Calculated properties

[HSE03+SOC] Cs2PbZn2S4 in C2/m, (010) surface, 8.1 Å film: calculated band gap = 2.32 eV
[HISS] tetragonal Y2LaMg5 in #139, (100)-oriented surface, 13.2 Å thick film: calculated band gap = 0.00 eV
[PBEsol] tetragonal Ag2Ba2SeTeF2 in #99: calculated band gap = 1.30 eV
[HSE06] Al2RhNb, film with its surfaces parallel to the (110) planes, roughly 8 angstroms thick, using the ordered phase's crystallographic axes, outermost aluminum atoms replaced by copper: calculated band gap = 0.00 eV
[PBEsol] VCr in Cmmm, (010) surface, 10.4 Å film: calculated band gap = 0.00 eV
[vdW-DF3-opt2] tetragonal Cu4La2GeP3 in #115: calculated band gap = 0.00 eV
[HSE06] orthorhombic SiS2 in #33, (010)-oriented surface, 11.6 Å thick film: calculated band gap = 3.77 eV
[CAM-B3LYP] ilmenite CdSnO3 in R-3: calculated band gap = 5.83 eV [experiment: band gap = 3.07 eV (ilmenite)]
[SOGGA] hexagonal In3Cu2RhMg3 in #189, (10-10)-oriented surface, 13.1 Å thick film: calculated band gap = 0.00 eV
[OFR2] tetragonal ordered W0.4Mo0.6 in #139: calculated band gap = 0.00 eV
[HSE06] MgCo3Al2 in P4/mmm, (110) surface, 4.0 Å film: calculated band gap = 0.00 eV
[LDA] Ag6LaBa2, film with its surfaces parallel to the (10-10) planes, ~7 Å slab cut parallel to the {11-20} planes of the hexagonal parent structure: calculated band gap = 0.00 eV
[r2SCAN+SOC] cubic RuHfSb in #216, (110)-oriented surface, 4.4 Å thick film: calculated band gap = 0.00 eV
[GW (G0W0@HSE06)] orthorhombic Ag2GeS3 in #36: calculated band gap = 2.05 eV [experiment: band gap = 1.98 eV (optical absorption edge)]
[HSE06] HfAuAg in P4/nmm: calculated band gap = 0.00 eV
[PBEsol] monoclinic FeAsO4 in P21/c (remark: not the ground state): calculated band gap = 0.59 eV
[HISS] tetragonal InTi2 in #139: calculated band gap = 0.00 eV
[HSE06+D3] monoclinic TiZrHf2Se8 in #3: calculated band gap = 0.74 eV
[PBEsol] orthorhombic In2CrSe2S2 in #74: calculated band gap = 0.00 eV
[PBEsol] Pt3CoFe2, film with its surfaces parallel to the (010) planes, t_film ≈ 11 Å, surface ∥ parent {110}_tet: calculated band gap = 0.00 eV
[r2SCAN+D3(BJ)] monoclinic ordered PtSe1.4Te0.6 in #8, two-dimensional crystal, layer count 2 (remark: doubtful: the gap is so narrow that the bands may be crossed or inverted): calculated band gap = 0.10 eV
[r2SCAN+SOC] ZrInN2 in P4/nmm: calculated band gap = 0.00 eV
[DD-r2SCANH] orthorhombic Ba4PBr5 in #71: calculated band gap = 3.23 eV
[HSE06] AcZnPO in P4/nmm, (100) surface, 10.2 Å film: calculated band gap = 1.70 eV
[r²SCAN] orthorhombic In2YN3 in #71: calculated band gap = 0.84 eV
[PBEsol] orthorhombic In4Pd2YLa in #38, (010)-oriented surface, 9.1 Å thick film: calculated band gap = 0.00 eV
[HSE06] hexagonal Ni5Ir in #189, (10-10)-oriented surface, 11.3 Å thick film: calculated band gap = 0.00 eV
[SOGGA] monoclinic TcSrO3 in #12, (100)-oriented surface, 12.2 Å thick film: calculated band gap = 0.44 eV
[r²SCAN] monoclinic NiPdGe2 in #11, (010)-oriented surface, 5.3 Å thick film: calculated band gap = 0.00 eV
[HSE06] hexagonal In2Pd4ZrHf in #187: calculated band gap = 0.00 eV
[HSE06] cubic InPd in #198, (001)-oriented surface, 7.8 Å thick film: calculated band gap = 0.00 eV [experiment: bulk InPd (B2, Pm-3m): band gap = 0 eV (a metal, no gap)]
[PBEsol+DMFT] tetragonal Co5Si in #123, (101)-oriented surface, 5.0 Å thick film: calculated band gap = 0.00 eV